| crystal | symmetry | case | theory | remark | theoretical band gap [eV] | experimental value |
|---|---|---|---|---|---|---|
| ordered Na0.75Li0.25S | P-3m1, trigonal | - | HSE06@PBE | - | 2.39 | - |
| ordered MgBr1.5I0.5 | P3m1, trigonal | external pressure of 3 GPa | PBE+D3(BJ) | - | 3.14 | - |
| ordered In0.5Al0.5Sb | P3m1, trigonal | - | GW (G₀W₀@PBE) | - | 0.73 | - |
| ordered Mg0.25Zn0.75O | P3m1, trigonal | (0001) in-plane biaxial strain of +0.8% | GW (G₀W₀@PBEsol) | - | 2.53 | Mg0.25Zn0.75O (alloy, P63mc): band gap = 3.83 eV (film, optical absorption) |
| zinc-blende Si0.5Ge0.5 | F-43m, cubic | (001) in-plane biaxial strain of +0.75% | GFN1-xTB (tight binding) | - | 0.27 | Si0.5Ge0.5 (alloy, amorphous): optical gap = 1.45 eV (film, hydrogenated a-Si,Ge:H, about 50 at.% Ge, glow discharge, Tauc plot) |
| Hf2GeSiS2 | P-4m2, tetragonal | - | HSE06 | doubtful: the step to a band edge, which was taken from another method's bands, may not hold here | 0.00 | - |
| InGaAl2O6 | R3, rhombohedral | +1.6% [0001] uniaxial strain | WC | - | 2.76 | - |
| ZrNb2N3 | P-3m1, trigonal | external pressure of 6 GPa | PBE | - | 0.00 | - |
| yttrium niobate (YNbO4) | P2/c, monoclinic | (010) in-plane biaxial strain of +0.75% | HSE06@PBE | - | 5.35 | unstrained YNbO4 (C2/c): optical gap = 4.4 eV (luminescence excitation spectrum) |
| B2 W0.5Mo0.5 | Pm-3m, cubic | - | TPSS | - | 0.00 | - |
| Sn2Pb3Si3 | Pm, monoclinic | - | PBE | doubtful: it relaxed to a cell whose proportions differ from the given one's by over 8% | 0.00 | - |
| AgBiO2 | P4mm | - | LDA | doubtful: the gap is so narrow that the bands may be crossed or inverted | 0.03 | - |
| Na2Ca3Te4 | P-43m, cubic | - | PBE0 | - | 4.50 | - |
| platinum dioxide (PtO2) | - | 2D sheet, isotropic in-plane strain of +0.8% | PBEsol | - | 1.62 | - |
| ordered Ge0.25Si0.75O2 | C2/m, monoclinic | - | HSE06@PBE | - | 5.54 | - |
| HfW2S3Se3 | - | 2D sheet, isotropic in-plane strain of +1% | HSE06@PBE | - | 0.74 | - |
| Cs6OCl4 | R-3c | +2% biaxial strain in the (0001) plane | HSE06 | - | 3.01 | - |
| calcite-type iron borate | - | ferromagnetic (0001) planes stacked antiferromagnetically | HSE03 | - | 3.24 | - |
| ordered AlAs0.75Sb0.25 | Cm, monoclinic | (010) in-plane biaxial strain of -0.5% | HSE06@PBE | - | 1.69 | - |
| ZrNF | F-43m | - | GW (G₀W₀@PBE) | - | 4.43 | - |
| Sn2Si2CGe3 | R3m, rhombohedral | (0001) in-plane biaxial strain of -3% | PBE | - | 0.00 | - |
| AgZn3SbO6 | R-3c, rhombohedral | - | HSE06@PBE | - | 1.87 | - |
| GeBi2Te4 | - | 2D sheet, isotropic in-plane strain of +1.6% | HSE06@PBE | - | 0.67 | - |
| LiH2OCl | Cmcm | +0.75% biaxial strain in the (100) plane | PBE | - | 5.35 | - |